Compound  Symmetry  Case  Theory  Remark  Result  measured
KTaO3  Pm-3m  -2.4% uniaxial strain along [001]  GW (G0W0@PBE)  -  calculated smallest valence-to-conduction band gap at the same k-point 4.106 eV  unstrained KTaO3 (Pm-3m): smallest direct gap 4.15 eV (295 K, spectroscopic ellipsometry)
LaNiAl4Ge2  R-3m  +2% biaxial strain in the (0001) plane  HISS+SOC  -  calculated VBM–CBM gap 0.00 eV  -
ZnGeTe2  P3m1  -  r²SCAN+rVV10  -  formation energy per atom -0.24 eV per atom  -
ordered Ge0.4375Si0.5625  R3m  -  DFT-PBEsol  -  lowest q = 0 optical phonon frequency ν_opt (minus sign if imaginary) 38.62 1/cm; orientation-averaged phonon thermal conductivity at 300 K 34.80 W m-1 K-1; lattice thermal conductivity κ_⊥ (normal to c) at 300 K 41.23 W m-1 K-1; c-axis κ_lat at 300 K 21.94 W m-1 K-1; Tr(κ_L)/3 at 300 K with zero isotopic mass variance 38.76 W m-1 K-1  -
VPd2Zn  Fmmm  -  DFT-PBEsol  -  net magnetic moment μ 0.00 μ_B/atom  -
In2Ga2N3Sb  R3m  at 8 GPa  r²SCAN+SOC  -  volume per atom 16.1 Å³ per atom  -
CaAu2  Imma  -  DFT-r2SCAN  doubtful: two programs disagree under PBEsol  lattice parameter c 8.204 angstrom  a = 4.6, b = 7.085, c = 8.055 Å (diffraction, on the paper's own axes)
Mg3CuNi2In3  P-62m  -  DFT-HSE06  -  DOS within ~0.2 eV of E_F 0.251 states/eV per atom  -
Ca2CdNSb  P4/mmm  -  DFT-HSE06  -  volume per atom 21.5 Å³ per atom  -
Sr4N2HCl  R-3m  -  DFT-r2SCAN  -  a-axis lattice constant 3.850 angstrom; lattice parameter c 40.03 angstrom; mass per unit volume 4.024 g cm⁻³; mean nearest-neighbor separation 2.696 angstrom  -
In6NP5  Pmm2  -  B3PW91  -  calculated VBM–CBM gap 0.74 eV  -
fluorite-type nickel disilicide  -  +3.6% biaxial strain in the (111) plane  MACE-MPA-0 (machine-learned potential)  -  lowest q = 0 optical phonon frequency ν_opt (minus sign if imaginary) 227.4 1/cm  -